At the r²SCAN level, Ga2Nd2Sb (space group R-3m) shows a V/N of 26.4 Å³ per atom.
According to r2SCAN+rVV10, Ir3PrB2 (space group P6/mmm) has a V/N of 13.6 Å³ per atom. Measurements on it find a volume of 13.60 Å³/atom (diffraction).
At the r²SCAN level, In2TeSe (space group R3m) shows a V/N of 34.1 Å³ per atom.
According to r²SCAN, ordered Hf0.875Zr0.125O2 (space group P1) has an E_f of -3.77 eV per atom.
According to DD-r2SCANH with spin-orbit coupling, ZnCd5O6 (space group C2/m) has a theoretical energy band gap of 1.49 eV. When ZnCd5O6 (alloy, Fm-3m) is measured, the optical gap is 2.88 eV (film, optical absorption).
At the r²SCAN level, Ti6NiN4 (space group I4/mmm) shows a magnetic moment per atom of 0.00 Bohr magnetons per atom.
At the r2SCAN+U level, the (100) facet of perovskite thulium manganite shows an anion-site hydrogen adsorption energy ΔE_ads of -0.74 eV.
At the HSE06 level, Sn2BeMgP4 (space group I-4) shows a V/N of 22.2 Å³ per atom.